DFT results

Formula	Space group	System	measured	Functional	Remark	Net magnetic moment [μB/atom]
ilmenite-type MnSnO3	-	ε = +1.5% along [1-100], all other strain components zero	-	DFT-PBEsol	-	0.00
NiPS3	C2/m	shear strain of +3.6% between the [010] and [001] directions	-	rev-vdW-DF2	-	0.00
Co3Cu3Al2	R-3m	-	-	DFT-PBE	-	0.50
PtFe	R-3m	ε_biax = -3% in the (0001) plane	unstrained PtFe (P4/mmm): saturation moment per atom = 1.7 μB (magnetization)	DFT-r2SCAN	not the ground state	0.00
NiCrO3	R3	in the FeCrO3 lattice	-	DFT-PBE	-	0.01
CdCrSe2	R3m	-	-	DFT-PBE	-	1.00
TiW3Co8	P-4m2	-	-	DFT-PBE	doubtful: the run may have ended in a false, metastable or unconverged electronic or spin state	0.00
MnFe2Co2Ni7	Amm2	-3.6% biaxial strain in the (001) plane, other dimensions held	-	DFT-PBEsol	-	1.24
Cd2Mn3O8	C2/m	ε_biax = +1.5% in the (010) plane	-	PBEsol+U	-	0.69
RuAg	R-3m	-	-	DFT (LDA)	-	0.00
MnMoN2	P-6m2	-	-	DFT-PBE	not the ground state	0.73
Co2AgAu	P-6m2	+2.25% uniaxial strain along [1-100], other dimensions held	-	DFT-r2SCAN	-	0.95
Fe3Bi4O6F6	I-43m	-	-	DFT-r2SCAN	-	0.21
MoTi2Se6	C2/m	in the MoSn2Se6 lattice	-	rVV10	-	0.23
NdS	Fm-3m	uniaxial strain ε = +2.4% along [001]	-	SCAN	-	1.77
GdRhAg12	Fm-3c	-	-	PBE+U	-	0.53
MnCo2Ni	P4/mmm	-	-	LAK	-	1.91
Li2CrFeO4	I-4m2	-	-	DFT-PBEsol	-	0.88
Sr3MnTaO7	Aea2	-	-	PBE+U	-	0.33
Bi2FeAlO6	R3	ε_biax = +1% in the (0001) plane	-	mBJ	not the ground state	0.50
CeLaH4	R-3m	-	-	DFT-PBE	-	0.15
Cs4MnNi3F12	R-3m	-	-	DFT-PBEsol	-	0.55
NbMnC	Pnc2	uniaxial strain ε = +1.2% along [001]	-	DFT-PBEsol	-	0.49
Mn2As	P4/nmm	+2.4% uniaxial strain along [110]	-	DFT (LDA)	-	1.68
Sr2NiB2O6	P21/c	-	-	DFT-r2SCAN	-	0.18
SrMn2As2	P-3m1	-1% biaxial strain in the (0001) plane	-	DFT-r2SCAN	not the ground state	1.30
WMoIr2Co4	Amm2	-	-	DFT-PBEsol	-	0.18
Mn4N	Pm-3m	-	saturation moment per atom = 0.23 μB (ε, extrapolated to 0 K)	PW91	doubtful	0.29
kieserite-type H2FeSO5	-	-	-	DFT-r2SCAN	not the ground state	0.44
Nd2CuO4	I4/mmm	-1.5% biaxial strain in the (001) plane	-	DFT-PBEsol	-	0.81
O3-NaVO2	-	-	-	DFT-r2SCAN	not the ground state	0.50
NiF2	P42/mnm	in the MnF2 lattice	-	HSE03	-	0.00